r2SCAN meta-GGA predicts that Mg5Y3 [I4/mmm] (on the lattice of Mg5Sc3) has a calculated band gap of 0.00 eV.

AM05 gives Au3CuCl4 [I-42m] (on the lattice of Ag3CuCl4) a calculated band gap of 0.00 eV.

Experiment gives unstrained SnI2 (C2/m) a band gap of 2.4 eV. DD-r2SCANH predicts that SnI₂ [P3m1, no. 156] (lattice parameters set to PbI₂ values) has a calculated band gap of 2.85 eV.

DFT-LDA gives Sr₂SeH₂ [I4/mmm, no. 139] a calculated direct gap E_g,dir of 2.189 eV.

In the lab, HgSe (F-43m) shows a volume of 27.98 Å³/atom (diffraction). DFT (PBEsol) predicts that zinc blende HgSe has a volume of 29.0 Å^3/atom.

r2SCAN meta-GGA predicts that Ga2AlP2As [Cm] (+1.6% uniaxial strain along [100], other dimensions held) has a static dielectric constant ε_0 of 11.4.

r2SCAN meta-GGA predicts that Ti₃Co₆NiPt₂ [C2/m, no. 12] (remark: doubtful) has a mass density of 10.48 g/cm³, an average nearest-neighbor distance of 2.542 Å, a lattice parameter a of 9.128 Å, a b lattice parameter of 5.160 Å, a lattice parameter c of 6.367 Å and a conventional-cell β of 91.79 °.

HSE06 hybrid DFT predicts that MgPd2Cd3 [P6/mmm] has an elastic stiffness coefficient c33 of 167.2 GPa, an elastic stiffness coefficient c44 of 32.65 GPa, a Hill-averaged Poisson ratio of 0.359, a longitudinal wave speed c_L in a polycrystal of 3.749 km s⁻¹, a transverse sound velocity v_t of the polycrystalline aggregate of 1.760 km s⁻¹ and an elastic-constant Debye temperature T_D of 215.6 K.